Simulation summary

hybrid DFT (HSE06) predicts that Zn2Mg2S3Se (C2/m, no. 12) has a computed electronic band gap of 1.0 eV.
hybrid DFT (HSE06) gives Al4LiNa3C4 (P-6m2, no. 187) a computed electronic band gap of 0.3 eV.
RS-DDH predicts that C10H24P2O4 (C2/m) (+1% uniaxial strain along [001]) has a computed electronic band gap of 6.8 eV.
PBEsol+DMFT gives MnNb2 (I4/mmm, no. 139) a computed electronic band gap of 0.0 eV.
WC gives Al2YScN4 (Cmmm, no. 65) (under 6 GPa pressure) a computed electronic band gap of 0.7 eV.
DFT (LDA) predicts that C18H12ClN3O3 (P-1, no. 2) has a computed electronic band gap of 2.2 eV.
hybrid DFT (HSE06) predicts that CaPt2AlSi (P4/nmm) has a computed electronic band gap of 0.0 eV.
hybrid DFT (HSE06) predicts that ZrHfO4 (Pm, no. 6) has a computed electronic band gap of 5.3 eV.
hybrid DFT (HSE06) gives Mo2TaB2 (P4/mbm, no. 127) (+0.8% (001) biaxial strain) a computed electronic band gap of 0.0 eV.
DFT (r2SCAN) gives Al3Ga3InAs7 (R3m, no. 160) (-2.25% (0001) biaxial strain) a computed electronic band gap of 0.9 eV.
evGW0@r²SCAN predicts that TiP2O6F2 (P-3m1, no. 164) has a computed electronic band gap of 5.6 eV.
HISS predicts that Mo8Ti (I4/mmm, no. 139) has a computed electronic band gap of 0.0 eV.
TM predicts that VSe (P63/mmc) (+1.6% uniaxial strain along [1-100]) (remark: not the ground state) has a computed electronic band gap of 0.0 eV.
hybrid DFT (HSE06) gives HgBe2SSe2 (Cmc21, no. 36) a computed electronic band gap of 2.9 eV.
optB88-vdW predicts that WCuS4 (P2/c, no. 13) has a computed electronic band gap of 0.0 eV.
hybrid DFT (HSE06) gives Au3Cu2Ge (Cmmm, no. 65) (remark: doubtful: it relaxed to a cell whose proportions differ from the given one's by over 8%) a computed electronic band gap of 0.0 eV.
DFT-PBEsol gives Mn3Sn (P63/mmc) (at 6 GPa) a computed electronic band gap of 0.0 eV.
DFT (r2SCAN) gives Ti4CuAgPtNi (Pmm2, no. 25) a computed electronic band gap of 0.0 eV.
hybrid DFT (HSE06) gives Mg4CdSeTe4 (Imm2, no. 44) a computed electronic band gap of 2.6 eV.
HSE06+D3(BJ) gives C6H6N4O2 (P-1, no. 2) a computed electronic band gap of 3.9 eV.
PBEsol0 predicts that PbMn2F6 (P-31m) (spins ferromagnetic) has a computed electronic band gap of 5.1 eV.
DD-r²SCANH gives Li5CoSeO2 (P4/mmm) (remark: doubtful: the k-points may have missed a band edge, or a crossing of bands) a computed electronic band gap of 3.4 eV.
DFT-PBEsol gives MnNb3 (P4/nmm, no. 129) (remark: not the ground state) a computed electronic band gap of 0.0 eV.
DFT-PBEsol gives Ni3Pt3Fe2 (Cm, no. 8) a computed electronic band gap of 0.0 eV.
DFT-PBEsol predicts that IrV2 (I4/mmm, no. 139) has a computed electronic band gap of 0.0 eV. As measured, IrV2 (phase not stated) has a band gap of 0 eV (a metal, no gap).
hybrid DFT (HSE06) gives GaCrCu2O4 (P-3m1, no. 164) (magnetic ordering: UUD) a computed electronic band gap of 2.8 eV. Experimentally, CuGa0.5Cr0.5O2 (alloy, rhombohedral delafossite, R-3m) has an optical gap of 3.13 eV (film, 300 K, UV-Vis transmittance).
r²SCAN+rVV10 predicts that YOI (R-3m, no. 166) has a computed electronic band gap of 2.5 eV.
PBEsol+DMFT predicts that Ta7Co (Pm-3) (+1.5% biaxial strain in the (001) plane) has a computed electronic band gap of 0.0 eV.
HISS+SOC predicts that Zr3Ti3Sn2Ge (P-62m) has a computed electronic band gap of 0.0 eV.
hybrid DFT (HSE06) gives Pb3Sn2STe4 (C2/m, no. 12) a computed electronic band gap of 0.7 eV.
DFT (r2SCAN) predicts that Fe2NbBa3S9 (P-3m1, no. 164) has a computed electronic band gap of 0.0 eV.
TASK predicts that B2 AlRu (ε_biax = +1.6% in the (110) plane, all other strains zero) has a computed electronic band gap of 0.0 eV. As measured, unstrained AlRu (Pm-3m) has a band gap of 0 eV (metallic, no gap).